Simulation summary

r2SCAN+D3(BJ) gives Hg_{Cd} in BaPt₂Cd₄ (P4₂/mnm, #136) (1 in 16) an average DOS within approximately ±0.4 eV of the Fermi level of 0.344 states/eV per atom.
AM05 gives Sr₄Si₃GeF₄ (Pm, #6) (remark: doubtful: it includes the strain energy of another functional's geometry) a ΔE_mix vs. R-3m SrGeF and R-3m SrSiF of 2.911 meV atom⁻¹.
PBEsol predicts that Cd₂HfSnO₆ (P2₁/c, #14) has an enthalpy of formation of -2.07 eV/atom.
r2SCAN+rVV10 predicts that neutral V_{Se} (site 1 of 2) in W₃MoSe₂Te₆ (P3m1, #156) (36-atom cell, from the pure elements) has a defect formation energy of 4.00 eV.
PBEsol+DMFT predicts that Sb_{Ge} in MnGe₂ (I4/mcm, #140) (1 in 16) has a largest paramagnetic-state d-shell local moment at long times of 1.222 μ_B and an instantaneous d-shell moment (maximum over sites) of 2.230 μ_B.
LDA gives neutral V_{Hg} in CsRbHgSn (Amm2, #38) (32-atom cell) a calculated highest occupied to lowest unoccupied eigenvalue gap of 0.000 eV.
r2SCAN predicts that a WPt₅Zn₄(110) slab (P4/mmm, #123) (7.9 Å film) has a mean nearest-neighbour (NN) spacing of 2.638 angstrom, a slab thickness between the outermost nuclei of 6.183 angstrom and a minimum interatomic distance of 2.601 angstrom.
r2SCAN predicts that epsilon-InSe has a calculated widest DOS gap near the Fermi level E_F of 0.833 eV and a calculated highest occupied to lowest unoccupied eigenvalue gap of 0.833 eV. Measurements on InSe (P-6m2) find a band gap of 1.31 eV (4 K, near-band-edge photoluminescence peak).
r2SCAN predicts that RbYTl₂Cl₆ (R3, #146) has a cell parameter a of 7.871 angstrom and a c-axis lattice parameter of 19.43 angstrom.
HISS predicts that a Ta₂W(10-11) slab (P-3m1, #164) (9.2 Å film) has a WF of 3.35 eV.
PBEsol gives a Ga₂AlB₂P₅(010) slab (Cm, #8) (3.5 Å film) an E_surf of 0.77 J/m².
HSE06 predicts that LaSc₃Al₈ (P3m1, #156) has an average DOS within approximately ±0.4 eV of the Fermi level of 0.454 states/eV per atom.
r2SCAN+D3(BJ) gives W substituting for Hg in Cu2HgSnTe4 (I-42m) (1 in 4) (remark: doubtful: the moment doesn't fit the electron count, so bands are partly filled on this k-mesh) a net spin magnetisation per cell of 1.331 μ_B and a largest single-site spin moment (m_max) of 0.850 μ_B.
r2SCAN predicts that the (11-20) surface of Ga3Al2P4Sb (R3m) (5.9 Å film) has an E_surf of 0.83 J/m².
HISS predicts that the (11-20) surface of LaOH (R-3m) (8.0 Å film) has a calculated minimum direct band gap of 4.294 eV.
r2SCAN predicts that a (001) slab of RaCrS₂ (about 9 Å thick (on the ordered crystal's own axes), with Se for the outermost S) has a WF of 3.40 eV.
HSE06 predicts that a neutral Cu vacancy (site 2 of 3) in Cu2O3 (Cmmm) (30-atom cell) has an average DOS within approximately ±0.4 eV of the Fermi level of 0.089 states/eV per atom, a spin polarization P close to the Fermi level of -88.57 %, a net spin magnetisation per cell of 11 μ_B and a largest single-site spin moment (m_max) of 1.070 μ_B.
HSE06+D3(BJ) predicts that Sn2WMoS8 (P3m1) has a calculated widest DOS gap near the Fermi level E_F of 0.353 eV and a calculated highest occupied to lowest unoccupied eigenvalue gap of 0.353 eV.
TASK predicts that Mn substituting for Co (site 1 of 2) in MgCo (Fd-3m) (1 in 12) has an average DOS within approximately ±0.4 eV of the Fermi level of 0.686 states/eV per atom, a spin polarization P close to the Fermi level of -51.23 % and a largest single-site spin moment (m_max) of 3.214 μ_B.
MACE-MPA-0+D3(BJ) (machine-learned potential) predicts that Re_{Zn} in wurtzite ZnSe (1 in 24) has an energy of substitution of 4.35 eV.
HSE06 predicts that neutral Hᵢ in MnZn₂O₃ (Cc, #9) (36-atom cell, from the pure elements) (remark: doubtful: it includes the strain energy of another functional's geometry) has a defect formation energy of 1.64 eV.
HSE06 predicts that neutral Teᵢ in SrLaAgS₂Te (Cmcm, #63) (36-atom cell) has a calculated widest DOS gap near the Fermi level E_F of 1.792 eV and a calculated highest occupied to lowest unoccupied eigenvalue gap of 1.792 eV.
PBEsol gives a Hf₃Ru₂Ni(110) slab (P4/mmm, #123) (4.5 Å film) an average DOS within approximately ±0.2 eV of the Fermi level of 0.601 states/eV per atom.
HSE06 gives a Mg₃SeTe₂(010) slab (Cc, #9) (6.7 Å film) a calculated minimum direct band gap of 3.141 eV.
PBEsol gives Bi_{S} (4-fold site) in AgAlS₂ (P3m1, #156) (5.56% Bi) (remark: doubtful: the moment doesn't fit the electron count, so bands are partly filled on this k-mesh) a net spin magnetisation per cell of 0.704 μ_B and a largest single-site spin moment (m_max) of 0.131 μ_B.
PBEsol gives W_{Ti} in TiVRu (I4mm, #107) (1 in 9) an average DOS within approximately ±0.4 eV of the Fermi level of 0.542 states/eV per atom.
r2SCAN gives a CuNbO₃(010) slab (P-1, #2) (18.0 Å film) an ionization energy of 5.24 eV.
HSE06 predicts that SrMgAl₄ (P6/mmm, #191) (remark: doubtful: it includes the strain energy of another functional's geometry) has an enthalpy of formation of -0.15 eV/atom.
r2SCAN+rVV10 gives a VMo₂(001) slab (C2/m, #12) (17.4 Å film) an average DOS within approximately ±0.2 eV of the Fermi level of 0.637 states/eV per atom.
r2SCAN+rVV10 gives Rh_{Ge} in alpha-quartz GeO₂ (16.7% Rh) a net spin magnetisation per cell of 1 μ_B and a largest single-site spin moment (m_max) of 0.554 μ_B.
PBEsol gives the (010) surface of NiTi (Pnma) (8.1 Å film) a WF of 4.41 eV.
PBEsol gives CaLaPTe (R3m, #160) a volume of 28.9 A^3/atom.